| crystal | symmetry | case | theory | remark | net magnetic moment μ [μB per atom] | lab value |
|---|---|---|---|---|---|---|
| BaYNiF7 | C2/c | - | DFT (r2SCAN) | - | 0.20 | - |
| FeCo | Pm-3m | - | DFT-PBE | - | 2.22 | saturation moment per atom = 2.42 μB (ordered alloy) |
| Fe3PtNi3 | #160 | under biaxial strain of +1.2% in the (0001) plane | DFT-PBE | - | 1.48 | - |
| MnFe2Al | I4/mmm | -0.75% biaxial strain in the (100) plane | DFT-PBEsol | - | 0.00 | unstrained MnFe2Al (Fm-3m): saturation moment per atom = 0.395 μB (magnetization) |
| FePd3Co3Al | #115 | - | DFT-PBE | - | 1.03 | - |
| TaNiGe | #62 | - | DFT-PBE | - | 0.00 | - |
| CsVBr3 | P63/mmc | spins alternating (0001) planes | DFT-PBE | - | 0.00 | - |
| rutile VO2 | P42/mnm | +0.8% biaxial strain in the (001) plane | DFT-PBEsol | - | 0.33 | - |
| ZrFeH2 | #65 | - | DFT-PBEsol | - | 0.10 | - |
| TiCo2Al2 | #139 | - | DFT-PBE | - | 0.51 | - |
| TiCuBi | #194 | - | DFT-PBE | - | 0.32 | - |
| HfVSe4 | #123 | - | DFT (LDA) | - | 0.32 | - |
| Pd2CoNiO4 | P2/m | -4.5% uniaxial strain along [001], other dimensions held | DFT (LDA) | - | 0.09 | - |
| awaruite (Ni3Fe) | - | ε_[001] = -0.5%, uniaxial | DFT (LDA) | - | 1.14 | unstrained Ni3Fe (Cu3Au type, Pm-3m): saturation moment per atom = 1.2 μB (ordered, approximate) |
| Mn2CrO4 | #9 | - | PBE+U | - | 0.00 | Mn2CrO4 (spinel): saturation moment per atom = 0.154 μB |
| GdLuO3 | Pnma | - | PBE+U | - | 1.40 | - |
| Co2NiAs3 | P63/mcm | - | DFT-PBE | - | 0.00 | - |
| Fe2CoNi | #160 | - | DFT (r2SCAN) | - | 2.01 | - |
| V3InO6 | #146 | - | DFT-PBE | - | 0.20 | - |
| MnPtAs | #216 | - | DFT-PBE | - | 1.34 | - |
| MgFeO2 | #123 | - | DFT-PBEsol | - | 0.68 | - |
| CdMn2Te3 | #156 | - | DFT-PBE | - | 0.00 | - |
| NaCr3Ni2O8 | #8 | - | PBE+U | - | 0.50 | - |
| Ca2FeO3Cl | - | 2D slab, both in-plane lattice constants changed by +1% | DFT-PBE | - | 0.60 | - |
| barium nickel niobate | #164 | - | DFT (r2SCAN) | - | 0.13 | saturation moment per atom = 0.1467 μB (polycrystal, in a saturating field, 1.4 K, high-field DC magnetization) |
| CrPI | #187 | - | rev-vdW-DF2 | - | 0.81 | - |
| Fe3Ni2 | #69 | - | rSCAN | - | 1.86 | Fe0.6Ni0.4 (alloy, Fm-3m): saturation moment per atom = 1.8 μB (experimental value quoted from Swartzendruber et al.) |
| MnZnSe2 | #156 | under biaxial strain of -0.8% in the (11-20) plane | BLYP | - | 1.25 | - |
| NbWV2O8 | #10 | - | DFT-PBE | - | 0.34 | - |
| AgP2VSe6 | C2 | - | DFT (LDA) | - | 0.20 | saturation moment per atom = 0.15 μB (isothermal magnetization) |
| Mg2CuZnO4 | #123 | in the unit cell of Mg2CdZnO4 | DFT (r2SCAN) | doubtful | 0.12 | - |
| KCr3F10 | Fdd2 | - | PBE+U | - | 0.21 | - |